Computed values

BEEF-vdW run on Ru6CuRhAl16 in C2/m, +3% (001) biaxial strain finished: DOS near EF (about ±0.4 eV) = 0.287 states/eV per atom
HSE run on SrC2 in C2/m finished: volume per atom = 19.4 A^3/atom; vs expt.: SrC2 (I4/mmm): volume = 19.09 Å³/atom (diffraction)
GGA-PBEsol run on Ni3Zn3Ga2 in Pmmm finished: DOS near EF (about ±0.2 eV) = 0.454 states/eV per atom
GGA-PBEsol run on Nb2CSb MAX phase in P63/mmc finished: formation enthalpy = -0.50 eV atom⁻¹
rMS-RPBEl run on Ba2Mg2Sb3 in C2/m (remark: doubtful) finished: electron effective mass m* = 0.45 m₀
MS2 run on TiMnIrGe in F-43m finished: volume per atom = 13.2 A^3/atom
r2SCAN+rVV10 run on Mg2Ge2Se3Te3 in Cm, -2% biaxial strain in the (001) plane finished: maximum distance from Se to its first-shell neighbors = 3.503 Å, out-of-plane strain ε⊥ for the (001) orientation = 3.085 %
GGA-PBEsol run on Ta3SnGe5 in C2 finished: volume per atom = 16.6 A^3/atom
MACE-MPA-0 (machine-learned potential) run on Fe2InSi in P4/mmm finished: bulk modulus B0 = 98 GPa
r²SCAN run on Pb2ScBiO6 in R-3, uniaxially strained by +1.5% along [0001] finished: ΔE vs. the undeformed cell = 1.144 meV atom⁻¹, σ_uniaxial (tensile > 0) = 2.031 GPa
GGA-PBEsol run on NbW7 in P4/mmm finished: DOS near EF (about ±0.2 eV) = 0.374 states/eV per atom
HSE run on Ti4MgSiC2 in P-6m2 finished: computed Eg = 0.00 eV
AM05 run on Cr2Fe in Fmmm finished: DOS near EF (about ±0.2 eV) = 0.877 states/eV per atom, average Fermi velocity = 3.741 10⁵ m/s, spin polarization P close to the Fermi level = 9.20 %, maximum site-projected spin moment = 1.854 μ_B
GGA-PBEsol run on TiInBr6 in R-3 finished: DOS near EF (about ±0.2 eV) = 0.338 states/eV per atom
rev-vdW-DF2 run on Sb2In2Se3Te3 in R3m finished: formation enthalpy = -0.29 eV atom⁻¹
GGA-PBEsol run on Au3Ag2Zn in Cmmm, uniaxially strained by -1.5% along [100] finished: volume per atom = 16.3 A^3/atom
r²SCAN run on SrCoNiP2 in F222, ordered variant in F222 finished: net magnetic moment μ = 0.22 Bohr magnetons per atom
mTASK run on GaAl2BSb4 in Imm2 finished: computed Eg = 0.00 eV
rev-vdW-DF2 run on 3R-tantalum disulfide in R3m, -0.5% (0001) biaxial strain finished: volume per atom = 19.1 A^3/atom; vs expt.: unstrained TaS2 (Fmm2): volume = 35.06 Å³/atom (diffraction)
LDA run on Pb2CdI6 in P-31m (remark: doubtful: it includes the strain energy of another functional's geometry) finished: formation enthalpy = -0.91 eV atom⁻¹
PET-MAD-S 1.6 (machine-learned potential) run on Cd5Zn2Se3Te4 in Imm2 finished: volume per atom = 24.7 A^3/atom
PET-OMAD-S (machine-learned potential) run on BaSn2Te3 in P-3m1, P-3m1 ordered phase, 17% dissimilar pairs finished: formation enthalpy = -0.74 eV atom⁻¹
rVV10 run on Nb2Sn3Te10 in C2/m finished: formation enthalpy = -0.19 eV atom⁻¹
MACE-MPA-0 (machine-learned potential) run on Al2In4SbPAs4 in Cm finished: bulk modulus B0 = 58 GPa
HSE run on Ga2Al4P3Sb3 in P-4m2, -1.2% biaxial strain in the (001) plane finished: volume per atom = 24.2 A^3/atom
r²SCAN run on Cd5Be3S7Te in Cm, -3% uniaxial strain along [010] finished: volume per atom = 21.4 A^3/atom
BEEF-vdW run on In2AlP2As in P3m1 finished: formation enthalpy = -0.30 eV atom⁻¹
HSE run on LuAgO2 in P63/mmc finished: computed lowest direct band-gap energy E_dir = 4.005 eV
optB88-vdW run on FeSn4 in P4/mcc, +1% biaxial strain in the (001) plane finished: DOS near EF (about ±0.2 eV) = 0.434 states/eV per atom
PET-OMat-S+D3(BJ) (machine-learned potential) run on AgZnCdTlS4 in Ama2 finished: isotropic aggregate VS = 1.739 km s⁻¹, θD from elastic constants = 203.4 K
HSE03 run on KLiCrO4 in I-4 finished: computed Eg = 4.30 eV
LDA run on SnHgSe2 in Cm finished: DOS near EF (about ±0.2 eV) = 0.233 states/eV per atom, average Fermi velocity = 5.540 10⁵ m/s